DFT results

[BEEF-vdW, on RPBE's structures] Ta2Cr2C3 (R-3m), (10-17) surface, slab: large: energy of adsorption Ead of hydrogen at the BEEF-vdW level = -0.50 eV
[RPBE] Pd3Bi2S2 (C2/m) (remark: on (001)): electrochemical double layer capacitance per unit area at the RPBE level = 15.9 μF/cm², potential of zero charge (RPBE) = -0.45 V
[DFT (r2SCAN)] (10-11)-oriented La3Rh2 surface (R-3, no. 148): WF = 2.80 eV
[r2SCAN+rVV10] (100)-oriented Ti2GeO6 surface (Ibam, no. 72): valence band maximum below the vacuum level = 7.63 eV
[DFT (r2SCAN)] (100)-oriented ordered Ge0.125Si0.875 surface (P-43m, no. 215) (remark: may be polar): specific surface energy = 1.41 J/m^2
[DFT (r2SCAN)] α-SnO (P4/nmm, no. 129), non-spin-polarized: density = 6.25 g/cm^3, atomisation energy per atom = 4.41 eV per atom [experiment: SnO (P4/nmm): density 6.45 g/cm³ (given as specific gravity), cohesive energy 833 kJ/mol (heats of formation)]
[DFT (r2SCAN)] Nb2N3 (Pnma, no. 62): incompressibility = 327 GPa [experiment: bulk modulus 300 GPa (compression in a diamond anvil cell)]
[r2SCAN+rVV10] (103)-oriented Y3GeSe2 surface (Immm, no. 71): WF = 3.02 eV